scandium gallium nitride (Sc2GaN3) in Immm, orthorhombic | RPBE | calculated band gap Eg: 0.9 eV
GeBiSb3Te7 in P3m1, trigonal | HSE06@PBE (remark: doubtful: the step to a band edge, which was taken from another method's bands, may not hold here) | calculated band gap Eg: 0.4 eV
tungsten(V) oxide in Cmmm, orthorhombic, (001) biaxial strain, ε = +0.5% | rev-vdW-DF2 | calculated band gap Eg: 0.0 eV
Ag4FCl3 in P4/mmm, tetragonal | DFT-PBE | calculated band gap Eg: 0.6 eV
tungsten indium gallium carbide (W2In2GaC) in Amm2, orthorhombic | DFT-PBE | calculated band gap Eg: 0.0 eV
In6Se5S, sheet, -1% uniaxial strain along a shortest lattice vector | PBE+D3(BJ) | calculated band gap Eg: 1.6 eV
yttrium aluminum oxide (YAl3O6) in R3, rhombohedral | mBJ | calculated band gap Eg: 6.8 eV
InGaSb2 in P3m1, -3% uniaxial strain along [11-20], other dimensions held | DFT-r2SCAN | calculated band gap Eg: 0.0 eV [lab value: unstrained Ga0.5In0.5Sb (alloy, F-43m): band gap = 0.43 eV]
ScGe2SbTe5 in P3m1, trigonal, under 1 GPa | DFT-HSE06 (remark: doubtful: the step to a band edge, which was taken from another method's bands, may not hold here) | calculated band gap Eg: 0.6 eV
beryllium hafnium silicide (BeHfSi) in P63/mmc, hexagonal | DFT-PBEsol | calculated band gap Eg: 0.0 eV
Ta2Mo2CN3 in P4/mmm, at 8 GPa | MS2 | calculated band gap Eg: 0.0 eV
SnSSe, 2D slab | HSE06@PBE | calculated band gap Eg: 1.6 eV
rock-salt strontium monotelluride in Fm-3m, cubic | DFT-PBE | calculated band gap Eg: 1.7 eV [lab value: smallest direct gap = 3.6 eV (optical spectroscopy)]
Al-Pt compound AlPt in Pm-3m, cubic, in the NiPt lattice | DFT-PBEsol | calculated band gap Eg: 0.0 eV [lab value: unstrained AlPt (P213): band gap = 0 eV (a metal, no gap)]
MgScGaSnN4 in Pm, monoclinic, (100) biaxial strain, ε = +1.2% | HSE06+D3(BJ)-ATM | calculated band gap Eg: 2.4 eV
TlMgLaMoO6 in F-43m, cubic, in the KMgLaMoO6 lattice | DFT (LDA) | calculated band gap Eg: 1.0 eV
ordered Hf0.5Zr0.5O2 in P21/m, monoclinic | HSE06@PBE | calculated band gap Eg: 6.3 eV
SnSiGe2 in I-42d, +3% biaxial strain in the (001) plane, other dimensions held | DFT-PBEsol | calculated band gap Eg: 0.0 eV
W-Mo-Ag-Al compound WMoAgAl5 in P4/mmm, tetragonal | DFT-r2SCAN | calculated band gap Eg: 0.0 eV
aluminium monotelluride, 2D slab | HSE06@PBE | calculated band gap Eg: 2.1 eV
sodium nitrite in Imm2, orthorhombic, -0.8% strain applied along the [010] axis | DFT-r2SCAN | calculated band gap Eg: 2.9 eV [lab value: unstrained NaNO2 (Imm2): optical gap = 3.22 eV (77 K, optical absorption onset)]
B5P3Sb2 in R3m, rhombohedral, in the B5P3As2 lattice | DFT-r2SCAN | calculated band gap Eg: 0.2 eV
ordered Mg0.5Zn0.5O in P3m1, trigonal | revPBE | calculated band gap Eg: 1.9 eV [lab value: Mg0.5Zn0.5O (alloy, P63mc): band gap = 4.5 eV (film)]
iridium palladium germanide (IrPdGe) in P4/nmm, tetragonal | MS2 | calculated band gap Eg: 0.0 eV